DFT results

- zinc chloride in R-3m: PET-OMat-S+D3(BJ) (machine-learned potential) relative energy vs. the Pna21 polymorph 28.34 meV atom⁻¹
- V2Ti3CN4 in R-3m, uniaxial strain ∥ [11-20]: +1.2%: MACE-MPA-0 (machine-learned potential) mean atomic volume 9.4 Å³/atom
- NiMoHf in Imma, under biaxial strain of -1% in the (001) plane: SevenNet-0 (machine-learned potential) energy relative to the unstrained structure 1.362 meV atom⁻¹, average in-plane stress (tensile positive) -1.357 GPa
- GaInSeTe, isolated sheet, both in-plane lattice constants changed by -1.2%: PBE theoretical VBM–CBM gap 0.39 eV
- chromium disilicide in P6422, uniaxial strain ∥ [0001]: +2.4%: PET-OMat-S+D3(BJ) (machine-learned potential) mean atomic volume 11.6 Å³/atom [expt.: unstrained CrSi2 (P6422): volume = 12.02 Å³/atom (diffraction)]
- Rb3Au3Sb2 in R-3m, -1.5% uniaxial strain along [0001]: PBE mean strain normal to the load axis 0.633 %
- NbTaK2O6 in Pm: PBEsol theoretical VBM–CBM gap 1.91 eV [expt.: KTa0.5Nb0.5O3 (alloy): band gap = 3.6 eV]
- bismuth selenide in Pnma, under biaxial strain of -1% in the (100) plane: CHGNet 0.3.0+D3(BJ) (machine-learned potential) energy relative to the unstrained structure 0.484 meV atom⁻¹, average in-plane stress (tensile positive) -0.281 GPa
- ordered WS0.5Se1.5 in P3m1: rev-vdW-DF2 theoretical VBM–CBM gap 0.78 eV
- t-zirconia, uniaxial strain ∥ [001]: -2.4%: GW (G0W0 from PBE) theoretical VBM–CBM gap 5.22 eV [expt.: unstrained ZrO2 (tetragonal, P42/nmc): band gap = 5.8 eV]
- ZnAl2ZrN4 in Pm: PBEsol formation energy from the elements -1.15 eV/atom
- Al2GaAsSb2 in Imm2, under 4.5 GPa: HSE06@PBE theoretical VBM–CBM gap 1.23 eV
- AlVO3 in R-3, under biaxial strain of -4.5% in the (0001) plane: HSE06 max. atomic spin moment m_s 1.848 μ_B
- MnFCl in F-43m: r2SCAN (remark: not the ground state) mean atomic volume 16.2 Å³/atom
- Cs4Cr2S5 in Cm: PET-OMat-S (machine-learned potential) lowest Γ-point phonon frequency excluding acoustic modes (imaginary reported as negative) 29.74 1/cm
- Ni5CuSn6 in P-3m1: LDA density ρ 8.960 g cm⁻³, nearest-neighbor distance averaged over all atoms 2.523 Å, a-axis length 3.919 Å, c-axis length 14.90 Å, average Ni-site bond length (8 nearest neighbors) 2.550 Å